Simulation summary

formula, symmetry, system, theory, computed VBM–CBM gap [eV], measured
ordered SnSe0.5Te0.5, Cm, with the lattice vectors of Pb2SeTe, B3LYP, 1.31, -
ordered Ni3Si0.5Ge0.5, P4/mmm, uniaxial strain ε = -1% along [100], HSE06, 0.00, -
SrLaZn2Si2, P-3m1, +0.75% biaxial strain parallel to (0001), PBEsol, 0.00, -
LaNiNb2O7Cl, P4/mmm, -, HSE06, 2.94, -
AuCl3, P2_1/c, under +1.5% shear between [001] and [010], evGW@r2SCAN, 3.92, -
monoclinic AgCNS, -, -, N12-SX, 3.44, "AgCNS (C2/c): band gap = 3.4 eV (powder, nanostructure, diffuse reflectance)"
SnTe, I4/mmm, with the lattice vectors of PbTe, LDA, 0.00, unstrained SnTe (Fm-3m): band gap = 0.3 eV (0 K)
HfN, P-62m, +3% biaxial strain parallel to (0001), MS2, 0.00, "unstrained HfN (Fm-3m): band gap = 0 eV (a metal, no gap)"